Compound & Space group & Case & experiment & Method & Volume per atom [Å³/atom] \\
\hline
Ta2Si & P-3m1 & -2% biaxial strain in the (10-10) plane & - & MACE-MPA-0 (machine-learned potential) & 16.8 \\
ZnNb$_{2}$C & P6$_{3}$/mmc, no. 194 & under biaxial strain of +2% in the (10-10) plane & - & HSE06 & 14.8 \\
AgLaTe & P4/nmm, no. 129 & - & - & PBEsol & 28.2 \\
rhombohedral bismuth & - & - & volume 34.99 Å³/atom (4 K, diffraction) & r2SCAN & 36.7 \\